| formula | symmetry | case | functional | remark | result | experiment |
|---|---|---|---|---|---|---|
| ScPdSb | F-43m, No. 216 | on the lattice of ScNiSb | HSE06 hybrid DFT | - | theoretical VBM–CBM gap 0.59 eV | - |
| Ba3B2N4 | P212121 | +0.8% biaxial strain in the (001) plane | PET-MAD-S 1.6+D3(BJ) (machine-learned potential) | - | mean atomic volume 19.2 Å^3/atom | unstrained Ba3B2N4 (P212121): volume = 19.25 Å³/atom (diffraction) |
| Sr3Tc2O8 | R-3m, No. 166 | - | LAK | doubtful: it includes the strain energy of another functional's geometry | heat of formation -2.40 eV atom⁻¹ | - |
| Ag3In3SnSb | Pmm2, No. 25 | -1.2% uniaxial strain along [010] | MACE-MPA-0 (machine-learned potential) | - | strain energy 0.236 meV atom⁻¹; longitudinal stress in uniaxial tension (+) or compression (−) -0.269 GPa | - |
| SrCaZr2O6 | Imm2, No. 44 | - | DFT-LDA | doubtful | direction-averaged hole mass m_h (harmonic mean) 0.835 m₀ | - |
| tetragonal PtS | - | +0.5% biaxial strain in the (100) plane | PET-OMAD-S (machine-learned potential) | - | strain energy 0.755 meV atom⁻¹; average in-plane stress (σ_xx + σ_yy)/2 (tensile > 0) 1.285 GPa | - |
| cubic SrTiO3 | Pm-3m, No. 221 | -3% biaxial strain in the (111) plane | PET-OMAD-S (machine-learned potential) | - | mean atomic volume 11.3 Å^3/atom | unstrained SrTiO3 (Pm-3m): volume = 11.91 Å³/atom (diffraction) |
| FeSi-type RuSi | - | +3.6% biaxial strain in the (001) plane | DFT (PBEsol) | - | mean atomic volume 13.4 Å^3/atom | - |